DFT results

- GeZnZr₂ (P4/mmm, #123): optPBE-vdW computed band gap 0.00 eV
- BaAgAuSe2 (Cmme): r2SCAN computed band gap 1.04 eV
- Fe₅Ni (P2/m, #10): HISS computed band gap 0.00 eV
- chalcopyrite zinc germanium phosphide (I-42d, #122), +3.38% shear strain between [100] and [001]: HISS+SOC computed band gap 1.98 eV [measured: unstrained ZnGeP2 (I-42d): band gap 2.0 eV (single crystal, absorption edge and electroreflectance)]
- PtSc₃Zn₂ (P-3m1, #164): HSE06 computed band gap 0.00 eV
- magnesium hexafluorotitanate (MgTiF₆) (Fm-3m, #225), on the lattice of MgHfF6: SCAN computed band gap 5.03 eV
- GaInN₅Sc₃ (Imm2, #44): HSE06 computed band gap 2.26 eV
- N₂SiSr (I-42d, #122), on the lattice of SrGeN2: HSE06 computed band gap 4.33 eV [measured: unstrained N2SiSr (P21/c): band gap 4.2 eV (powder, diffuse reflectance)]
- CaNb2O6 (C2/m): r2SCAN computed band gap 4.19 eV
- InAlPSb (P2221): HSEsol computed band gap 0.93 eV
- ordered Ga₀.₇₅Al₀.₂₅Sb (Pmm2, #25): BEEF-vdW computed band gap 0.00 eV
- cadmium silicon phosphide chalcopyrite: PBEsol computed band gap 1.25 eV [measured: band gap 2.2 eV]
- CsRbSe₄Y₂ (P-6m2, #187): LDA computed band gap 1.78 eV
- PbGe2Si5 (Cm): LDA computed band gap 0.00 eV
- Ba₄CoCuO₆ (C2/m, #12): LDA+U computed band gap 1.28 eV
- Ag₂F₆HgMg (R-3, #148): GW (G₀W₀@PBEsol) computed band gap 3.39 eV
- tetragonal PbTiO3 (P4mm), -2% uniaxial strain along [100]: evGW0@r2SCAN computed band gap 3.91 eV
- c-boron phosphide, -3% biaxial strain in the (110) plane, other dimensions held: GLLB-SC computed band gap 1.21 eV [measured: unstrained BP (F-43m): band gap 2.0 eV (298 K)]
- MnIrCo4 (F-43m): r2SCAN computed band gap 0.00 eV
- BaInPtZn (R3m, #160), +1.5% uniaxial strain along [0001]: PBEsol computed band gap 0.00 eV
- La3Ge (I4/mmm): r2SCAN computed band gap 0.00 eV
- ReSTe (P-6m2, #187): HSE06 computed band gap 0.00 eV
- AuBiOSe (Cmme, #67): rMS-RPBEl computed band gap 0.00 eV
- MoSi2-type AlAu₂ (I4/mmm, #139): HISS computed band gap 0.00 eV [measured: AlAu2 (phase not stated): band gap 0 eV (metallic, no gap)]
- Ga₃Ir₂Pd (P4/mmm, #123), +3% shear strain between [100] and [001]: optB88-vdW computed band gap 0.00 eV
- AlN₃Sc₂ (C2/m, #12): PBEsol computed band gap 0.25 eV
- H3SBr (R3m), -3% uniaxial strain along [1-100]: DD-r2SCANH computed band gap 6.77 eV
- BeSSe₄Zn₄ (R3m, #160): B3PW91 computed band gap 3.09 eV
- BeMgSe₃Zn (P3m1, #156): HISS computed band gap 3.67 eV
- HfK₂PbTe₄ (P2/m, #10), at 2 GPa: r2SCAN+rVV10 computed band gap 0.40 eV
- Mn₃Nb₂V (P4/mmm, #123), +3% biaxial strain in the (110) plane: HSE06 computed band gap 0.00 eV
- Al₂SiTe (I-42d, #122): DD-r2SCANH computed band gap 1.72 eV